Computed values

Compound, Symmetry, System, Method, Remark, Result, expt.
monoclinic ordered YTa0.5Nb0.5O4, C2, (010)-plane biaxial strain: +2.4%, PBE, doubtful, electron band mass 3.42 m0, -
monoclinic PdNi3Ge4, Pm, -, SevenNet-0 (machine-learned potential), -, ΔHf -0.34 eV atom⁻¹, -
rhombohedral Pb3Zn2S3Se2, R3m, at the lattice parameters of Cd3Zn2S3Se2, revTPSS, "doubtful: a control may not isolate what it is meant to, or may not be quite as described", electron band mass 0.54 m0, -
CsCl-type MgAu, -, -, PBE, -, bulk modulus B0 82 GPa, -
GaSe, -, 2D sheet, HSE06@PBE, -, calculated direct band gap 2.680 eV, -
tetragonal ordered Ge0.2Si0.8C, I-4m2, "+2.4% [110] uniaxial strain, lateral dimensions fixed", WC, -, calculated direct band gap 1.385 eV, -
rock-salt ZnO, Fm-3m, (001)-plane biaxial strain: +1%, PET-MAD-S 1.6+D3(BJ) (machine-learned potential), -, lowest optical phonon frequency at Γ (imaginary shown as negative) 234.6 cm^-1, -
rhombohedral Co3NiSi4, R3, under uniaxial strain of -3% in the [1-100] direction, MACE-MPA-0 (machine-learned potential), -, E_strain 9.493 meV atom⁻¹; uniaxial normal stress (compression negative) -9.407 GPa, -
orthorhombic NbWO4, Pmn2_1, (001)-plane biaxial strain: +1.2%, PBE, -, density of electronic states g(E) within roughly 0.4 eV on either side of the Fermi level 0.446 states/eV per atom; E_strain 2.956 meV atom⁻¹; average in-plane stress (tensile positive) 3.538 GPa, -
HLuO2, Pa-3, -, HSE06, -, calculated direct band gap 6.556 eV, -
tetragonal ReCu, P4/mmm, at the lattice parameters of TaCu, PET-OMAD-S (machine-learned potential), -, c11 171.0 GPa; c12 174.8 GPa; c13 178.5 GPa; c33 169.1 GPa; c44 119.2 GPa, -
rock-salt AgCl, Fm-3m, P21/m before relaxation, PBE, -, V/N 22.0 A^3/atom, volume 21.33 Å³/atom (diffraction)